Computed values

Within DFT-PBEsol, tetragonal CaCdF4 (space group P4/mmm) is found to have a bulk modulus of 98 GPa.
TaMo2Pt (space group Ama2) was studied in DFT-PBEsol, where its density equals 14.92 g/cm³, its mean distance to the nearest neighbour equals 2.569 Å, its lattice constant a equals 4.987 Å, its lattice constant b equals 7.122 Å, its lattice constant c equals 7.118 Å and its mean distance from Mo to its 14 nearest neighbours equals 2.915 Å.
Mg3CdTe4 (space group P-43m) (-0.5% uniaxial strain along [111]) was studied in hybrid DFT (HSE06), where its volume equals 34.0 Å³/atom.
orthorhombic CaAg (space group Cmcm) was studied in r2SCAN-L, where its volume equals 26.9 Å³/atom. In the lab, it shows a volume of 27.22 Å³/atom (diffraction).
orthorhombic YInO3 (space group Pna21) was studied in hybrid DFT (HSE06), where its theoretical smallest direct gap equals 4.226 eV.
Within DFT (r2SCAN), trigonal AgC2N3 (space group P3121) (+6.75% shear strain between [0001] and [11-20]) (remark: without LO-TO splitting) is found to have a top optical phonon of 2392 cm-1.
tetragonal Zr2MoCu (space group P4/mmm) was studied in DFT (r2SCAN), where its density equals 7.891 g/cm³, its mean distance to the nearest neighbour equals 2.854 Å, its lattice constant a equals 3.370 Å, its lattice constant c equals 6.336 Å and its mean distance from the Cu site to its 14 nearest neighbours equals 3.059 Å.
Within DFT (LDA), tetragonal Ba2ScNaO4 (space group P4/mmm) is found to have a bulk modulus of 78 GPa.